{"compound": "Al9Ga6PtSc16", "space_group": "No. 225", "method": "r2SCAN", "incompressibility [GPa]": 84}
{"compound": "FeMoSi", "space_group": "No. 62", "method": "r2SCAN", "incompressibility [GPa]": 207}
{"compound": "Pt2Se", "space_group": "No. 166", "method": "r2SCAN+rVV10", "computed E_gap [eV]": 0.0}
{"compound": "ordered SnSe0.25S0.75", "space_group": "No. 146", "method": "r2SCAN+rVV10", "V/N [Å3/atom]": 26}
{"compound": "Ag2YO4", "space_group": "No. 15", "method": "HSE06", "computed lowest direct bandgap [eV]": 1.70}
{"compound": "V2LiO4", "space_group": "No. 227", "system": "element: Li", "method": "derived from the filling of voids (a learned potential's choice of filling)", "gravimetric capacity when filled with Li [mAh/g]": 149}
{"compound": "AlCoO3", "space_group": "No. 148", "method": "r2SCAN", "shear modulus of elasticity [GPa]": 158.5, "Young's modulus E [GPa]": 396}
{"compound": "PdNi3P2", "space_group": "No. 189", "method": "r2SCAN", "V/N [Å3/atom]": 12}
{"compound": "(201)-oriented NiCo3Fe4 surface", "space_group": "No. 123", "method": "r2SCAN", "E_vac − E_F [eV]": 4.9}
{"compound": "tetragonal spinel Cr2NiO4", "lab value": "bulk modulus 183 GPa (powder, 300 K, synchrotron XRD in helium-loaded diamond-anvil cell)", "method": "r2SCAN+U", "incompressibility [GPa]": 192}
{"compound": "Pb7C2", "space_group": "No. 2", "method": "r2SCAN", "ρ [g/cm^3]": 10.22, "energy relative to competing phases [meV atom⁻¹]": 41, "crystal binding energy relative to isolated atoms [eV per atom]": 3.84, "density of states at the Fermi energy [per eV per atom]": 0.44}
{"compound": "Ca2TiF6", "space_group": "Immm", "method": "r2SCAN+U", "remark": "the magnetic order is undecided", "max. atomic moment [μB]": 1.49, "saturation magnetisation μ_0M_s [T]": 0.20, "energy of the lowest non-ferromagnetic order relative to the ferromagnetic state [meV per magnetic atom]": 0.0}
{"compound": "AuSr2Sb", "space_group": "No. 225", "method": "AFQMC on the volume (with the RPA's size correction)", "bulk modulus K calculated with AFQMC [GPa]": 46, "volume from auxiliary-field quantum Monte Carlo [Å3/atom]": 30.00, "auxiliary-field quantum Monte Carlo correction to the volume [%]": -0.2}
{"compound": "YGa3O6", "space_group": "P2/c", "method": "r2SCAN", "ΔE_f [eV per atom]": -2.5}
{"compound": "Cu6Y5", "space_group": "No. 65", "method": "r2SCAN", "ΔE_f [eV per atom]": -0.2}
{"compound": "MnO2", "space_group": "No. 162", "lab value": "MnO2 (P42/mnm): volume 9.25 Å³/atom (diffraction)", "method": "r2SCAN+U", "V/N [Å3/atom]": 9}
{"compound": "MoMn2O6", "space_group": "No. 2", "method": "r2SCAN+U", "computed E_gap [eV]": 0.6}
{"compound": "Fe4Re", "space_group": "No. 139", "method": "r2SCAN", "computed E_gap [eV]": 0.0}
{"compound": "CoSbO3", "space_group": "No. 29", "method": "r2SCAN+U+rVV10", "ρ [g/cm^3]": 6.24, "energy relative to competing phases [meV atom⁻¹]": 57}
{"compound": "BiAg2GeO5", "space_group": "No. 147", "method": "r2SCAN+rVV10", "net spin moment [μB per atom]": 0.0}
{"compound": "AlMo2N5", "space_group": "P-1", "method": "r2SCAN", "ΔE_f [eV per atom]": -0.7}
{"compound": "BaFeTe3", "space_group": "C2", "method": "r2SCAN", "ΔE_f [eV per atom]": -0.8}
{"compound": "GaScO", "space_group": "No. 14", "method": "r2SCAN", "ρ [g/cm^3]": 5.05, "energy relative to competing phases [meV atom⁻¹]": 77, "crystal binding energy relative to isolated atoms [eV per atom]": 5.53, "density of states at the Fermi energy [per eV per atom]": 0.11}
{"compound": "NbCu2O4F", "space_group": "No. 14", "method": "r2SCAN+U+rVV10", "max. atomic moment [μB]": 0.68, "saturation magnetisation μ_0M_s [T]": 0.00, "energy of the lowest non-ferromagnetic order relative to the ferromagnetic state [meV per magnetic atom]": -20}
{"compound": "In3CaGe4", "space_group": "No. 11", "method": "r2SCAN", "V/N [Å3/atom]": 26}
{"compound": "Rh2Si2Se", "space_group": "No. 11", "method": "r2SCAN+rVV10", "ρ [g/cm^3]": 6.81, "energy relative to competing phases [meV atom⁻¹]": 64, "crystal binding energy relative to isolated atoms [eV per atom]": 5.48, "density of states at the Fermi energy [per eV per atom]": 0.40}
{"compound": "GaSbSe", "space_group": "No. 156", "method": "r2SCAN+D4", "shear modulus of elasticity [GPa]": 22, "Young's modulus E [GPa]": 57}
{"compound": "Cu3Pd4V", "space_group": "No. 229", "system": "double counting: fixed, bands: r2scan, kelvin: 600", "method": "r2SCAN+DMFT at 600 K with a fixed double counting, paramagnetic", "PM-state E_gap (DMFT) [eV]": 0.0, "largest long-lived local moment of the paramagnet along a single axis from dynamical mean-field theory [μB]": 2.10, "maximum DMFT instantaneous local moment √⟨m_z²⟩ [μB]": 2.55}
{"compound": "NiLaB", "space_group": "No. 62", "method": "r2SCAN", "net spin moment [μB per atom]": 0.0}
{"compound": "Zr2MgCN2", "space_group": "No. 160", "method": "r2SCAN", "ΔE_f [eV per atom]": -1.3}
{"compound": "Ca5Cu6O12", "space_group": "P2/c", "method": "r2SCAN+U", "computed E_gap [eV]": 0.2}
{"compound": "La5V12Al14", "space_group": "P-4m2", "method": "r2SCAN", "ρ [g/cm^3]": 4.76, "crystal binding energy relative to isolated atoms [eV per atom]": 4.23, "density of states at the Fermi energy [per eV per atom]": 0.675}